According to DFT-r2SCAN, the Σ59 (553)[1-10] symmetric tilt grain boundary in fcc Ag has a shortest Ag-Ag distance of 2.71 Å.

According to harmonic transition-state theory on rev-vdW-DF2, the step from cyclo[C(CH₂CH₃)(O)CHCHCHCH]* and O* (initial state) to cyclo[C(CH₂CH₃)(O)CHCCHCH]* and OH* (final state) on the Rh(211) facet (remark: this method missed its lab check on barriers; a lower minimum lies just before the saddle) has a log10 of the forward rate constant in s⁻¹ (200 °C, per site at unit coverages) of 4.8, a log10 of the forward rate constant in s⁻¹ (300 °C, per site at unit coverages) of 6.2 and a log10 of the forward rate constant in s⁻¹ (400 °C, per site at unit coverages) of 7.2.

According to scalar-relativistic r2SCAN, the isolated neutral Ti–Y diatomic system (interaction energy as a fraction of the bare internuclear repulsion, lowest state identified) (remark: not checked against measurements; r2SCAN's free Ti atom has a configuration that isn't the lowest in CCSD(T)) has a screening function (1.5 Å apart) of 0.00147, a screening function (1.6 Å apart) of 0.000892, a screening function (1.8 Å apart) of 0.000232, a screening function (2 Å apart) of -4.96e-05 and a screening function (2.2 Å apart) of -0.000191.

According to ωB97X-D3(BJ), gaseous [(AlF3)2]⁻ (doublet, rearranged, anion of: aluminium trifluoride dimer) has a Al-Al distance of 3.513 Å and a shortest Al-F distance of 1.672 Å.

At the r2SCAN+rVV10//rev-vdW-DF2 level, atomic H adsorbed on Ru(0001) precovered with 1.9 dmpd per nm² (1.59 nm² cell, dmpd: 2,4-dimethylpentadienyl) (remark: the same calculation in rev-vdW-DF2 missed its lab check on clean surfaces; the clean surface's cell may differ in width) shows a change in adsorption energy from the clean surface (positive if weaker) of 0.17 eV.

At the DFT-HSE06 level, interstitial F in anatase TiO2 (I41/amd) (with the pure elements as reservoirs) (remark: a lower state may be missing; not checked against measurements) shows a formation energy with Fermi level at valence band top (charge -1) of 2.49 eV.

At the scalar-relativistic ωB97M-V level, the isolated neutral Be–Zn diatomic system (lowest state found, referenced to the free atoms) (remark: not checked against measurements) shows an interaction energy (0.35 Å apart) of 682.9 eV, an interaction energy (0.4 Å apart) of 493.0 eV, an interaction energy (0.45 Å apart) of 365.6 eV, an interaction energy (0.5 Å apart) of 274.2 eV, an interaction energy (0.6 Å apart) of 156.0 eV and an interaction energy (0.7 Å apart) of 91.15 eV.

According to DFT (LDA), Ba-substituted perovskite SrTiO₃ (3 Ba on Sr sites per 4 formula units) (lowest arrangement found, (111) film at 0% biaxial strain, space group Pm, pseudocubic axes a ≤ b ≤ c) (remark: not checked against measurements; for one orientation of the dopants; omits the quantum motion that keeps real SrTiO3 non-polar; includes local shifts around the defects) has a mean polar displacement of Ti along a of 0.055 Å, a mean polar displacement of Ti along b of 0.068 Å and a mean polar displacement of Ti along c of 0.068 Å.

According to transition-state theory on rev-vdW-DF2//r2SCAN+rVV10, tricarbonyl(trimethylenemethane)ruthenium adsorbed on a full inhibitor layer of ethanol (bound by EtOH + OH* → C2H5O* + H2O; 4.7 per nm²), less one molecule per cell, on amorphous Ta₂O₅ with 4.7 OH/nm² (supercell area of 1.27 nm²) (remark: not checked against measurements; one patch of a glass that a learned potential made; the slab has a lower form; with estimated vibrations) has a log10 of the rate constant of molecular desorption in s⁻¹ (150 °C) of 12.5.

At the r2SCAN on r2SCAN+rVV10 geometries level, a C atom (in C2H4; bonded to 2 H and C, and to Si of the surface) of reacted C2H4 (inserted into a surface Si-N bond) on amorphous Si₃N₄ with areal densities of 4.3 × 10¹⁴ NH₂/cm² and 4.3 × 10¹⁴ NH/cm² (surface concentration Γ = 0.86 nm⁻²) (remark: one small patch, and a learned potential made the glass; the surface is metastable, as it has a lower form; other products may be lower) shows a Bader charge of C (ground state) of -0.70 e, a Bader charge of C (with the core hole, counting its charge) of -1.40 e and an adsorbate's gain of Bader electrons with the core hole (which overstates the charge transfer) of 0.38.

At the RPBE on r2SCAN+rVV10 geometries level, Ir adatom on free-standing O-doped 1H-MoSe₂ monolayer (one upper-face Se replaced by O) (remark: not checked against measurements; a trap on the path costs more to leave; from below, a trap on the path costs more to leave) shows a barrier to pass through the sheet from where it lands (from above) of 0.97 eV and a barrier to pass through the sheet from where it lands (from below) of 1.45 eV.

At the PBE0-D3(BJ)//ωB97X-D3(BJ) level, the gas-phase dissociative ionization e⁻ + Hf(SiMe3)Cl3 → Hf(SiMe3)Cl2 + Cl⁺ + 2 e⁻ (remark: not checked against measurements) shows a thermochemical threshold energy at 0 K of 18.47 eV.

According to RPBE//rev-vdW-DF2, VSi₂(112̄0) surface (#180) (outer planes as cut: VSi2/V2Si2/Si2/VSi2 at depths of 0.0/1.1/1.2/2.3 Å) (remark: not checked against measurements) has a work function of 4.23 eV. In experiments on VSi2 (P6422), the work function is 4.63 eV (photoemission in ultrahigh vacuum).

At the r2SCAN+rVV10 level, the etch step *MoF5 + *F → MoF6(g) (the Mo is an adatom, and takes F from the terrace) on Mo(110) + 0.9 F nm⁻² (terrace) (cell area 1.12 nm²) (remark: the initial surface has a lower form) shows a zero-point correction to the reaction energy (to the separated products) of 0.02 eV.

At the HSE06 (partly with r2SCAN force constants) + T-matrix and Boltzmann transport level, the point defect Y_C in 4H-SiC (yttrium shifted off the quasicubic carbon position in the 4H phase, net charge +2, 1 unpaired electron, scattering by free carriers omitted, mean over crystal directions) (remark: the same calculation in r2SCAN missed its lab check on dopants that give free carriers; the defect's scattering is probably a little low; leaves out scattering by the defect's spin or reorientation; rough, as it's largely extrapolated to long waves; from a small supercell, whose images affect the defect strongly) shows a lattice thermal conductivity at 300 K (1e21 defects/cm³) of 40.6 W/(m K).

According to CCSD(T)//PBE0-D3(BJ), the gas-phase reaction In(tBu)3 → InH(tBu)2 + Me2C=CH2 (remark: not checked against measurements) has a reaction enthalpy at 298 K of 75.6 kJ/mol.